Zn2SeTe [R3m] was studied in PBEsol on HSE06 bands + spin-orbit coupling (remark: doubtful), where its mobility of holes parallel to the basal plane at T = 300 K equals 235.4 cm² V⁻¹ s⁻¹, its μ_h (∥ c, 300 K) equals 46.25 cm² V⁻¹ s⁻¹, its mean mobility of holes parallel to the strained plane at 300 K equals 235.4 cm² V⁻¹ s⁻¹ and its out-of-plane hole mobility at 300 K (normal to the strain plane) equals 46.25 cm² V⁻¹ s⁻¹.

Within PBEsol on HSE06 bands + spin-orbit coupling, HgBeS2 [P-4m2] (remark: doubtful) is found to have a mobility of holes parallel to the basal plane at T = 300 K of 26.18 cm² V⁻¹ s⁻¹, a μ_h (∥ c, 300 K) of 37.68 cm² V⁻¹ s⁻¹, a 300 K mobility of holes in the loading direction of 37.68 cm² V⁻¹ s⁻¹ and a mean hole mobility transverse to the applied stress at 300 K of 26.18 cm² V⁻¹ s⁻¹.

Within PBEsol on HSE06 bands + spin-orbit coupling, AlGaSeS [P3m1] is found to have a mobility of holes parallel to the basal plane at T = 300 K of 14.68 cm² V⁻¹ s⁻¹, a μ_h (∥ c, 300 K) of 127.1 cm² V⁻¹ s⁻¹, a mean mobility of holes parallel to the strained plane at 300 K of 14.68 cm² V⁻¹ s⁻¹ and an out-of-plane hole mobility at 300 K (normal to the strain plane) of 127.1 cm² V⁻¹ s⁻¹.

AgBS2 [I-42d] was studied in PBEsol on HSE06 bands + spin-orbit coupling (remark: doubtful), where its mobility of holes parallel to the basal plane at T = 300 K equals 35.80 cm² V⁻¹ s⁻¹, its μ_h (∥ c, 300 K) equals 21.33 cm² V⁻¹ s⁻¹, its mean mobility of holes parallel to the strained plane at 300 K equals 35.80 cm² V⁻¹ s⁻¹ and its out-of-plane hole mobility at 300 K (normal to the strain plane) equals 21.33 cm² V⁻¹ s⁻¹.

Ga2InP3 [I-4m2] was studied in PBEsol on HSE06 bands + spin-orbit coupling, where its mobility of holes parallel to the basal plane at T = 300 K equals 288.2 cm² V⁻¹ s⁻¹, its μ_h (∥ c, 300 K) equals 243.0 cm² V⁻¹ s⁻¹, its mean mobility of holes parallel to the strained plane at 300 K equals 288.2 cm² V⁻¹ s⁻¹ and its out-of-plane hole mobility at 300 K (normal to the strain plane) equals 243.0 cm² V⁻¹ s⁻¹.

AlGa2P2As [I-4m2] was studied in PBEsol on HSE06 bands + spin-orbit coupling, where its mobility of holes parallel to the basal plane at T = 300 K equals 323.3 cm² V⁻¹ s⁻¹, its μ_h (∥ c, 300 K) equals 237.2 cm² V⁻¹ s⁻¹, its mean mobility of holes parallel to the strained plane at 300 K equals 323.3 cm² V⁻¹ s⁻¹ and its out-of-plane hole mobility at 300 K (normal to the strain plane) equals 237.2 cm² V⁻¹ s⁻¹.

r-boron nitride was studied in PBEsol on HSE06 bands + spin-orbit coupling, where its mobility of holes parallel to the basal plane at T = 300 K equals 199.9 cm² V⁻¹ s⁻¹, its μ_h (∥ c, 300 K) equals 27.32 cm² V⁻¹ s⁻¹, its mean mobility of holes parallel to the strained plane at 300 K equals 199.9 cm² V⁻¹ s⁻¹ and its out-of-plane hole mobility at 300 K (normal to the strain plane) equals 27.32 cm² V⁻¹ s⁻¹. As measured, BN (cubic, F-43m) has a hole mobility of 500 cm²/(V s) (300 K), a hole mobility of 500 cm²/(V s) (300 K, p-type, acceptor concentration 5e18 cm-3) and a hole mobility of 500 cm²/(V s) (5e+18 carriers per cm³, Hall mobility, p-type).

CdI2-type hafnium disulphide was studied in PBEsol on HSE06 bands + spin-orbit coupling, where its mobility of holes parallel to the basal plane at T = 300 K equals 9.298 cm² V⁻¹ s⁻¹, its μ_h (∥ c, 300 K) equals 47.53 cm² V⁻¹ s⁻¹, its mean mobility of holes parallel to the strained plane at 300 K equals 9.298 cm² V⁻¹ s⁻¹ and its out-of-plane hole mobility at 300 K (normal to the strain plane) equals 47.53 cm² V⁻¹ s⁻¹.

silver aluminum disulfide [R-3m] was studied in PBEsol on HSE06 bands + spin-orbit coupling, where its mobility of holes parallel to the basal plane at T = 300 K equals 40.01 cm² V⁻¹ s⁻¹, its μ_h (∥ c, 300 K) equals 23.41 cm² V⁻¹ s⁻¹, its mean mobility of holes parallel to the strained plane at 300 K equals 40.01 cm² V⁻¹ s⁻¹ and its out-of-plane hole mobility at 300 K (normal to the strain plane) equals 23.41 cm² V⁻¹ s⁻¹.

Al2InN3 [P-3m1] was studied in PBEsol on HSE06 bands + spin-orbit coupling, where its mobility of holes parallel to the basal plane at T = 300 K equals 30.42 cm² V⁻¹ s⁻¹, its μ_h (∥ c, 300 K) equals 80.26 cm² V⁻¹ s⁻¹, its 300 K mobility of holes in the loading direction equals 30.42 cm² V⁻¹ s⁻¹ and its mean hole mobility transverse to the applied stress at 300 K equals 55.34 cm² V⁻¹ s⁻¹.

Within PBEsol on HSE06 bands + spin-orbit coupling, t-selenium is found to have a mobility of holes parallel to the basal plane at T = 300 K of 28.54 cm² V⁻¹ s⁻¹, a μ_h (∥ c, 300 K) of 85.78 cm² V⁻¹ s⁻¹, a mean mobility of holes parallel to the strained plane at 300 K of 28.54 cm² V⁻¹ s⁻¹ and an out-of-plane hole mobility at 300 K (normal to the strain plane) of 85.78 cm² V⁻¹ s⁻¹. Experiment gives Se (P3121) a hole mobility of 5 cm²/(V s) (metallic), a hole mobility of 28 cm²/(V s) (single crystal, along c, 300 K, magnetoconductivity up to 30 kG) and a hole mobility of 0.15 cm²/(V s) (trigonal, single crystal, 1e+14 carriers per cm³, 298 K, Hall mobility, approximate, thermally activated mobility, not lattice-limited, Hall effect and conductivity).

Al3PAs2 [I-4m2] was studied in PBEsol on HSE06 bands + spin-orbit coupling, where its mobility of holes parallel to the basal plane at T = 300 K equals 191.4 cm² V⁻¹ s⁻¹, its μ_h (∥ c, 300 K) equals 168.1 cm² V⁻¹ s⁻¹, its mean mobility of holes parallel to the strained plane at 300 K equals 191.4 cm² V⁻¹ s⁻¹ and its out-of-plane hole mobility at 300 K (normal to the strain plane) equals 168.1 cm² V⁻¹ s⁻¹.

Within PBEsol on HSE06 bands + spin-orbit coupling, ZnBeSe2 [R3m] (remark: doubtful) is found to have a mobility of holes parallel to the basal plane at T = 300 K of 161.9 cm² V⁻¹ s⁻¹, a μ_h (∥ c, 300 K) of 54.51 cm² V⁻¹ s⁻¹, a 300 K mobility of holes in the loading direction of 54.51 cm² V⁻¹ s⁻¹ and a mean hole mobility transverse to the applied stress at 300 K of 161.9 cm² V⁻¹ s⁻¹.

4H-silicon carbide was studied in PBEsol on HSE06 bands + spin-orbit coupling, where its mobility of holes parallel to the basal plane at T = 300 K equals 129.2 cm² V⁻¹ s⁻¹, its μ_h (∥ c, 300 K) equals 124.2 cm² V⁻¹ s⁻¹, its mean mobility of holes parallel to the strained plane at 300 K equals 126.7 cm² V⁻¹ s⁻¹ and its out-of-plane hole mobility at 300 K (normal to the strain plane) equals 129.2 cm² V⁻¹ s⁻¹. In experiments on it, the hole mobility is 120 cm²/(V s) (4H, in the basal plane, 298 K), the hole mobility is 115 cm²/(V s) (4H, along c, 298 K, light doping, 1e14 cm-3) and the hole mobility is 115 cm²/(V s) (4H).

Within PBEsol on HSE06 bands + spin-orbit coupling, MgHfN2 [R-3m] is found to have a mobility of holes parallel to the basal plane at T = 300 K of 128.2 cm² V⁻¹ s⁻¹, a μ_h (∥ c, 300 K) of 53.28 cm² V⁻¹ s⁻¹, a 300 K mobility of holes in the loading direction of 53.28 cm² V⁻¹ s⁻¹ and a mean hole mobility transverse to the applied stress at 300 K of 128.2 cm² V⁻¹ s⁻¹.

InPS4 [I-4] was studied in PBEsol on HSE06 bands + spin-orbit coupling, where its mobility of holes parallel to the basal plane at T = 300 K equals 18.17 cm² V⁻¹ s⁻¹, its μ_h (∥ c, 300 K) equals 21.99 cm² V⁻¹ s⁻¹, its 300 K mobility of holes in the loading direction equals 21.99 cm² V⁻¹ s⁻¹ and its mean hole mobility transverse to the applied stress at 300 K equals 18.17 cm² V⁻¹ s⁻¹.

Within PBEsol on HSE06 bands + spin-orbit coupling, SrIn2P2 [R-3m] (remark: doubtful) is found to have a mobility of holes parallel to the basal plane at T = 300 K of 216.7 cm² V⁻¹ s⁻¹.

Within PBEsol on HSE06 bands + spin-orbit coupling, GeSiC2 [P-6m2] is found to have a mobility of holes parallel to the basal plane at T = 300 K of 91.48 cm² V⁻¹ s⁻¹, a μ_h (∥ c, 300 K) of 13.28 cm² V⁻¹ s⁻¹, a 300 K mobility of holes in the loading direction of 91.48 cm² V⁻¹ s⁻¹ and a mean hole mobility transverse to the applied stress at 300 K of 52.38 cm² V⁻¹ s⁻¹.

AlGa2P3 [I-4m2] was studied in PBEsol on HSE06 bands + spin-orbit coupling, where its mobility of holes parallel to the basal plane at T = 300 K equals 182.9 cm² V⁻¹ s⁻¹, its μ_h (∥ c, 300 K) equals 179.2 cm² V⁻¹ s⁻¹, its mean mobility of holes parallel to the strained plane at 300 K equals 182.9 cm² V⁻¹ s⁻¹ and its out-of-plane hole mobility at 300 K (normal to the strain plane) equals 179.2 cm² V⁻¹ s⁻¹.

Within PBEsol on HSE06 bands + spin-orbit coupling, ZnMgTe2 [P-4m2] is found to have a mobility of holes parallel to the basal plane at T = 300 K of 60.35 cm² V⁻¹ s⁻¹, a μ_h (∥ c, 300 K) of 57.33 cm² V⁻¹ s⁻¹, a mean mobility of holes parallel to the strained plane at 300 K of 58.84 cm² V⁻¹ s⁻¹ and an out-of-plane hole mobility at 300 K (normal to the strain plane) of 60.35 cm² V⁻¹ s⁻¹.

Within PBEsol on HSE06 bands + spin-orbit coupling, Mg2Rb2PAs [P4mm] (remark: doubtful: differences from other cells or methods may come from unequal k-meshes, smearings or other settings) is found to have a mobility of holes parallel to the basal plane at T = 300 K of 29.17 cm² V⁻¹ s⁻¹ and a μ_h (∥ c, 300 K) of 5.113 cm² V⁻¹ s⁻¹.

Cd2SeTe [R3m] was studied in PBEsol on HSE06 bands + spin-orbit coupling, where its mobility of holes parallel to the basal plane at T = 300 K equals 160.0 cm² V⁻¹ s⁻¹, its μ_h (∥ c, 300 K) equals 27.82 cm² V⁻¹ s⁻¹, its 300 K mobility of holes in the loading direction equals 27.82 cm² V⁻¹ s⁻¹ and its mean hole mobility transverse to the applied stress at 300 K equals 160.0 cm² V⁻¹ s⁻¹.

Zn2STe [P3m1] was studied in PBEsol on HSE06 bands + spin-orbit coupling, where its mobility of holes parallel to the basal plane at T = 300 K equals 187.4 cm² V⁻¹ s⁻¹, its μ_h (∥ c, 300 K) equals 26.85 cm² V⁻¹ s⁻¹, its 300 K mobility of holes in the loading direction equals 26.85 cm² V⁻¹ s⁻¹ and its mean hole mobility transverse to the applied stress at 300 K equals 187.4 cm² V⁻¹ s⁻¹.

Within PBEsol on HSE06 bands + spin-orbit coupling, GeSi3 [P-4m2] (remark: doubtful) is found to have a mobility of holes parallel to the basal plane at T = 300 K of 983.8 cm² V⁻¹ s⁻¹, a μ_h (∥ c, 300 K) of 983.4 cm² V⁻¹ s⁻¹, a 300 K mobility of holes in the loading direction of 983.8 cm² V⁻¹ s⁻¹ and a mean hole mobility transverse to the applied stress at 300 K of 983.6 cm² V⁻¹ s⁻¹.

Within PBEsol on HSE06 bands + spin-orbit coupling, ZnBeTe2 [R3m] is found to have a mobility of holes parallel to the basal plane at T = 300 K of 380.3 cm² V⁻¹ s⁻¹, a μ_h (∥ c, 300 K) of 131.8 cm² V⁻¹ s⁻¹, a mean mobility of holes parallel to the strained plane at 300 K of 380.3 cm² V⁻¹ s⁻¹ and an out-of-plane hole mobility at 300 K (normal to the strain plane) of 131.8 cm² V⁻¹ s⁻¹.

Within PBEsol on HSE06 bands + spin-orbit coupling, AlB2N2P [I-4m2] is found to have a mobility of holes parallel to the basal plane at T = 300 K of 184.0 cm² V⁻¹ s⁻¹, a μ_h (∥ c, 300 K) of 78.38 cm² V⁻¹ s⁻¹, a 300 K mobility of holes in the loading direction of 78.38 cm² V⁻¹ s⁻¹ and a mean hole mobility transverse to the applied stress at 300 K of 184.0 cm² V⁻¹ s⁻¹.

Within PBEsol on HSE06 bands + spin-orbit coupling, Zn3SSe2 [I-4m2] is found to have a mobility of holes parallel to the basal plane at T = 300 K of 72.02 cm² V⁻¹ s⁻¹, a μ_h (∥ c, 300 K) of 52.94 cm² V⁻¹ s⁻¹, a mean mobility of holes parallel to the strained plane at 300 K of 72.02 cm² V⁻¹ s⁻¹ and an out-of-plane hole mobility at 300 K (normal to the strain plane) of 52.94 cm² V⁻¹ s⁻¹.

Within PBEsol on HSE06 bands + spin-orbit coupling, wurtzite CdSe [P63mc] is found to have a mobility of holes parallel to the basal plane at T = 300 K of 40.67 cm² V⁻¹ s⁻¹, a μ_h (∥ c, 300 K) of 33.43 cm² V⁻¹ s⁻¹, a mean mobility of holes parallel to the strained plane at 300 K of 37.05 cm² V⁻¹ s⁻¹ and an out-of-plane hole mobility at 300 K (normal to the strain plane) of 40.67 cm² V⁻¹ s⁻¹. Measurements on it find a hole mobility of 40 cm²/(V s) (300 K, Hall mobility, Hall effect), a hole mobility of 75 cm²/(V s) (300 K) and a hole mobility of 50 cm²/(V s) (300 K).

Within PBEsol on HSE06 bands + spin-orbit coupling, hexagonal gallium(III) phosphide is found to have a mobility of holes parallel to the basal plane at T = 300 K of 269.9 cm² V⁻¹ s⁻¹, a μ_h (∥ c, 300 K) of 176.9 cm² V⁻¹ s⁻¹, a 300 K mobility of holes in the loading direction of 269.9 cm² V⁻¹ s⁻¹ and a mean hole mobility transverse to the applied stress at 300 K of 223.4 cm² V⁻¹ s⁻¹. In experiments on GaP (F-43m), the hole mobility is 150 cm²/(V s) (300 K, handbook's upper value for pure samples) and the hole mobility is 150 cm²/(V s) (298 K). In experiments on GaP (phase not stated), the hole mobility is 150 cm²/(V s) (298 K, intrinsic, nominal value).

Al2InP3 [I-4m2] was studied in PBEsol on HSE06 bands + spin-orbit coupling, where its mobility of holes parallel to the basal plane at T = 300 K equals 179.8 cm² V⁻¹ s⁻¹, its μ_h (∥ c, 300 K) equals 163.0 cm² V⁻¹ s⁻¹, its mean mobility of holes parallel to the strained plane at 300 K equals 179.8 cm² V⁻¹ s⁻¹ and its out-of-plane hole mobility at 300 K (normal to the strain plane) equals 163.0 cm² V⁻¹ s⁻¹.

Within PBEsol on HSE06 bands + spin-orbit coupling, Al2PAs [P-4m2] is found to have a mobility of holes parallel to the basal plane at T = 300 K of 168.1 cm² V⁻¹ s⁻¹ and a mean hole mobility transverse to the applied stress at 300 K of 168.1 cm² V⁻¹ s⁻¹.

Within PBEsol on HSE06 bands + spin-orbit coupling, GaZnAsS [R3m] is found to have a mobility of holes parallel to the basal plane at T = 300 K of 390.9 cm² V⁻¹ s⁻¹, a μ_h (∥ c, 300 K) of 53.11 cm² V⁻¹ s⁻¹, a mean mobility of holes parallel to the strained plane at 300 K of 390.9 cm² V⁻¹ s⁻¹ and an out-of-plane hole mobility at 300 K (normal to the strain plane) of 53.11 cm² V⁻¹ s⁻¹.